Simulation summary

hexagonal GaYO3 [No. 185] | HSE06 | computed min. direct gap 4.73 eV | computed band gap including spin-orbit coupling 4.71 eV
ZrCuSiAs-type MnLaAsO [No. 129] | HSE06 | computed min. direct gap 1.77 eV; vs experimental value: band gap = 1.07 eV (tetragonal, ceramic, DC resistivity)
orthorhombic VLuO3 [No. 62] | r2SCAN | computed min. direct gap 0.37 eV
HgIn4As4Se [R3m] | HSE06 | computed min. direct gap 0.24 eV | computed band gap including spin-orbit coupling 0.11 eV
perovskite thulium cobaltite | HSE06 (remark: 4f levels left out) | computed min. direct gap 3.31 eV | computed band gap including spin-orbit coupling 3.23 eV
triclinic W8MgBa7N24 [No. 1] | HSE06 | computed min. direct gap 2.30 eV | computed band gap including spin-orbit coupling 2.19 eV | D_calc 6.97 g/cm^3 | decomposition energy (negative if stable) 127 meV per atom
cubic AlRuCoTi [No. 216] | r2SCAN | computed min. direct gap 0.15 eV
monoclinic InMg2CuSe4 [No. 8] | HSE06 | computed min. direct gap 1.00 eV | computed band gap including spin-orbit coupling 0.98 eV
tetragonal InCu2BS4 [No. 82] | HSE06 | computed min. direct gap 2.48 eV
LiScSi2O6 [C2/c] | HSE06 | computed min. direct gap 7.23 eV
tetragonal FeAl2O4 (ferrous aluminate) [No. 141] | HSE06 | computed min. direct gap 3.72 eV
monoclinic Ti2Ca5N6 [No. 15] | HSE06 | computed min. direct gap 2.81 eV | D_calc 3.04 g/cm^3 | decomposition energy (negative if stable) 65 meV per atom
RuGa3 [P42/mnm] | HSE06 | computed min. direct gap 1.24 eV
PbLa2Te4 [I-42d] | HSE06 | computed min. direct gap 1.79 eV | computed band gap including spin-orbit coupling 1.30 eV
Tl2ThTe3 [P21/m] | HSE06 | computed min. direct gap 1.26 eV | computed band gap including spin-orbit coupling 1.09 eV
tetragonal ZrBa4O6 [No. 139] | HSE06 | computed min. direct gap 3.85 eV